DFT results

crystal & symmetry & system & theory & computed band gap [eV] & lab value \\
\hline
LiMgFeO3 & Imm2 & +0.75% uniaxial strain along [001] & PBEsol+DMFT & 3.71 & - \\
IrAlCl6 & C2/m & on the lattice of CoAlCl6 & r2SCAN+rVV10 & 2.34 & - \\
Hf2Ni2AlAs & I-42d & uniaxially strained by -1% along [001] & GW (G0W0 from HSE06) & 1.08 & - \\
Li3AsO4 & P-43n & biaxial ε∥ = -1.5%, (001) plane & DFT (PBEsol) & 3.87 & - \\
MoSe2 & P-6m2 & 1 GPa & DD-RSH-CAM & 1.76 & MoSe2 (P-6m2): optical gap 1.64 eV (film, 1 layer, 12 K, micro-photoluminescence) \\
PtPd2Au & P4/mmm & - & WC & 0.00 & - \\
Pb4SnSTe4 & I4mm & - & DFT (r2SCAN) & 0.39 & - \\
TiNbCo6 & Fm-3m & - & hybrid DFT (HSE06) & 0.00 & - \\
Rb4TeSSe4 & Cm & +1.6% biaxial strain in the (100) plane & DD-RSH-CAM & 2.33 & - \\
Bi5As4Te & Immm & - & r2SCAN-L & 0.00 & - \\
MgLaNO & Pca2_1 & - & DSH & 3.03 & - \\
Sc2SeO5 & Aem2 & - & DD-RSH-CAM & 6.16 & - \\
Pb2In2S3Po2 & P-3m1 & - & hybrid DFT (HSE06) & 0.26 & - \\
Tl2AgSb & Amm2 & 0.5 GPa & DFT (PBEsol) & 0.00 & - \\
C2H4N2NiSe4 & P2_1/c & in the C2H4N2NiS4 lattice & r2SCAN+rVV10 & 1.24 & - \\
KSbI4 & C2/m & biaxial ε∥ = +0.75%, (100) plane & HSE06+D3 & 2.02 & - \\
Pb2Ag2Bi2Se3S3 & Pm & - & optB88-vdW & 0.97 & - \\
In8Sb2AsP3 & Pm & - & hybrid DFT (HSE06) & 0.00 & - \\
MnO3Cl & Cmc2_1 & 4 GPa & HSE06+D3 & 2.90 & - \\
LiCdInSe3 & Cm & - & DFT (PBEsol) & 1.05 & - \\
KRuF6 & R-3 & - & r2SCAN+SOC & 1.97 & - \\
cubic K2TeBr6 & Fm-3m & -3% uniaxial strain along [001] & DD-PBE0 & 3.29 & unstrained K2TeBr6 (P21/c): optical gap 2.17 eV (optical) \\
RhCu6Pt & P-6m2 & - & rVV10 & 0.00 & - \\
CaIrAl4Si2 & P4/mmm & [100], [001] shear strain component = +2.4% & DFT (PBEsol) & 0.00 & - \\